DFT results

When LaScMn2O6 (P-3m1) is calculated with LAK, the magnetic moment is 0.80 μB per atom.
In experiments on unstrained Mn3Ge (D0_22, I4/mmm), the saturation moment per atom is 0.23 μB (298 K, composition Mn3.4Ge). When Mn3Ge (Pm-3n) (under uniaxial strain of -1% in the [001] direction) is calculated with PBEsol, the magnetic moment is 0.55 μB per atom.
When cobalt aluminide (CoAl) (Pm-3m) (in the RhAl lattice) is calculated with PBE, the magnetic moment is 0.03 μB per atom.
When Be3MnAu3Hg (R3) (under biaxial strain of +3% in the (0001) plane) is calculated with PBEsol, the magnetic moment is 0.00 μB per atom.
We ran LDA on MnI2 (C2/m) (+2.4% uniaxial strain along [010]) and found that its magnetic moment is 0.00 μB per atom.
When Fe2CoNi (Pmmm) (under biaxial strain of +2% in the (100) plane) is calculated with PBE, the magnetic moment is 1.82 μB per atom.
Measurements on NaCrSe2 (R-3m) find a saturation moment per atom of 0.75 μB (single crystal, in a saturating field, 2 K, SQUID magnetometry). When NaCrSe2 (R-3m) is calculated with r²SCAN, the magnetic moment is 0.75 μB per atom.
When Fe2Ni (P-3m1) is calculated with WC, the magnetic moment is 1.90 μB per atom.
We ran PBE on a two-dimensional (2D) nanosheet of VSnSe4 (+2% uniaxial strain along the shortest lattice vector, other dimensions fixed) and found that its magnetic moment is 0.14 μB per atom.
We ran r²SCAN on Na2Ni2Si2O7 (Ama2) and found that its magnetic moment is 0.31 μB per atom.
We ran PBEsol on MnFe2 (Cmme) (under biaxial strain of +1.6% in the (100) plane) and found that its magnetic moment is 1.71 μB per atom.
We ran PBE+U on CrWO5 (P4/n) and found that its magnetic moment is 0.29 μB per atom.